{"compound": "pilsenite (Bi4Te3)", "system": "(11-20)-oriented surface, film thickness 8.9 Å", "method": "DFT (PBE)", "surface energy [J/m²]": 0.35}
{"compound": "yttrium dodecaboride", "space_group": "#225", "system": "(001)-oriented surface, film thickness 3.7 Å", "method": "DFT-LDA", "remark": "doubtful: it includes the strain energy of another functional's geometry", "surface energy [J/m²]": 3.87}
{"compound": "MgZn2O3", "space_group": "#156", "method": "r2SCAN0", "computed widest gap near the Fermi level [eV]": 3.941, "computed gap between filled and empty levels [eV]": 3.941, "lab value": "MgZn2O3 (alloy, P63mc): band gap = 3.99 eV (film, optical transmission)"}
{"compound": "ordered Sn0.25Si0.75", "space_group": "#11", "method": "MACE-MPA-0 (machine-learned potential)", "volume [Å³ per atom]": 23.6}
{"compound": "bct tin", "space_group": "#139", "system": "(101)-oriented surface, film thickness 11.0 Å", "method": "PBE+SOC", "remark": "doubtful: it includes the strain energy of another functional's geometry", "surface energy [J/m²]": 0.34, "lab value": "Sn (phase not stated): mean surface energy = 0.68 J/m² (at melting point)"}
{"compound": "ordered Zr0.5Ti0.5Si2", "space_group": "#38", "system": "aluminum-for-silicon substitution (Al_Si) (site 4 of 4), substituted fraction x = 1/20", "method": "r2SCAN meta-GGA", "substitution energy [eV]": -0.06}
{"compound": "Sc2AlInN4", "space_group": "#10", "system": "tin-for-aluminum substitution (Sn_Al), substituted fraction x = 1/4", "method": "SevenNet-l3i5 (machine-learned potential)", "substitution energy [eV]": 2.90}
{"compound": "niobium phosphide", "space_group": "#109", "system": "(110)-oriented surface, film thickness 7.1 Å", "method": "RPBE", "computed band gap [eV]": 0.00, "lab value": "bulk NbP (non-centrosymmetric tetragonal, I41md): band gap = 0 eV (metallic, no gap)"}
{"compound": "ordered InSe0.75S0.25", "space_group": "#12", "system": "isolated sheet, layer count 1", "method": "r2SCAN meta-GGA", "remark": "doubtful", "ionization energy [eV]": 6.35}
{"compound": "Cd2SeTe", "space_group": "P3m1", "system": "neutral Cd vacancy (site 2 of 6), 36-atom cell", "method": "DFT (PBEsol)", "computed gap between filled and empty levels [eV]": 0.000}
{"compound": "Nb3CN2", "space_group": "#38", "system": "vanadium-for-niobium substitution (next to 6 N), 6.67% V-doped", "method": "r2SCAN+SOC", "remark": "doubtful: the average over energy may be far from the value at the Fermi level itself, and can even change the other way", "density of states within about 0.4 eV of the Fermi level [states/eV per atom]": 0.409}
{"compound": "ordered SnSe0.75S1.25", "system": "isolated sheet", "method": "revTPSS", "remark": "doubtful", "electron affinity [eV]": 5.29}
{"compound": "WN", "space_group": "P3m1", "system": "neutral W vacancy, 36-atom cell", "method": "r2SCAN+D3(BJ)", "density of states within about 0.4 eV of the Fermi level [states/eV per atom]": 0.536}
{"compound": "Mg2Si", "space_group": "Fm-3m", "system": "neutral Si vacancy, 24-atom cell", "method": "HSE06 hybrid DFT", "computed gap between filled and empty levels [eV]": 0.000}
{"compound": "BAlN2", "space_group": "#31", "system": "(010)-oriented surface, film thickness 15.1 Å", "method": "r2SCAN meta-GGA", "ionization energy [eV]": 4.80}
{"compound": "Th2Ag", "space_group": "I4/mcm", "system": "(101) surface, 11.3 Å film", "method": "r2SCAN+SOC", "work function [eV]": 3.27}
{"compound": "ordered PbS0.8Se0.2", "space_group": "#2", "method": "DFT (PBE)", "computed band gap [eV]": 0.48}
{"compound": "CoNiSi2", "space_group": "#4", "system": "(001)-oriented surface, film thickness 8.8 Å", "method": "r2SCAN meta-GGA", "remark": "doubtful: it includes the strain energy of another functional's geometry", "surface energy [J/m²]": 1.38}
{"compound": "dinickel germanide", "space_group": "#62", "system": "(010)-oriented surface, film thickness 7.6 Å", "method": "r2SCAN meta-GGA", "computed band gap [eV]": 0.00}
{"compound": "LiRuSn4", "space_group": "#140", "method": "LAK", "density of states within about 0.4 eV of the Fermi level [states/eV per atom]": 0.323}
{"compound": "chromium", "system": "thin film exposing the (111) face, ≈11-Å-thick layer", "method": "rVV10", "work function [eV]": 4.42}
{"compound": "chromium(II) fluoride", "space_group": "#14", "system": "(010)-oriented surface, film thickness 11.6 Å", "method": "PBEsol+U", "remark": "doubtful: it includes the strain energy of another functional's geometry", "surface energy [J/m²]": 1.00}
{"compound": "HfTaS2Te2", "space_group": "P2/m", "system": "sheet, 1 layer", "method": "rVV10", "density of states within about 0.2 eV of the Fermi level [states/eV per atom]": 0.541}
{"compound": "GaAl2P3", "space_group": "#119", "system": "(100)-oriented surface, film thickness 3.9 Å", "method": "DFT-LDA", "electron affinity [eV]": 3.93}
{"compound": "SnGeS2Se2", "space_group": "#6", "system": "isolated sheet, layer count 2", "method": "HSE06@PBE", "remark": "doubtful", "electron affinity [eV]": 5.81}
{"compound": "ThPd4Al8", "space_group": "#12", "system": "iron-for-palladium substitution (Fe_Pd), substituted fraction x = 1/8", "method": "r2SCAN meta-GGA", "substitution energy [eV]": 1.66}
{"compound": "Cu2As", "space_group": "#129", "system": "(001)-oriented surface, film thickness 17.8 Å", "method": "DFT (PBEsol)", "remark": "doubtful: it includes the strain energy of another functional's geometry", "surface energy [J/m²]": 0.88}
{"compound": "Sn2Si9Ge", "space_group": "#42", "method": "vdW-DF2", "hole mass (harmonic mean over directions) [m_e]": 0.266}
{"compound": "rokühnite (H4FeO2Cl2)", "method": "PW91", "largest spin moment on one atom [μB]": 3.469}
{"compound": "Ge5Sn2C5", "space_group": "Pm", "method": "r2SCAN meta-GGA", "formation energy [eV per atom]": 0.70}
{"compound": "HfWO4", "space_group": "#65", "system": "molybdenum-for-tungsten substitution (Mo_W), substituted fraction x = 1/4", "method": "DFT (PBEsol)", "density of states within about 0.4 eV of the Fermi level [states/eV per atom]": 0.491, "spin polarisation near the Fermi level [%]": -15.32, "largest spin moment on one atom [μB]": 2.027}
{"compound": "Zn3CdCl8", "space_group": "R-3m", "system": "sheet, 1 layer", "method": "rev-vdW-DF2", "cleavage energy [J/m²]": 0.21}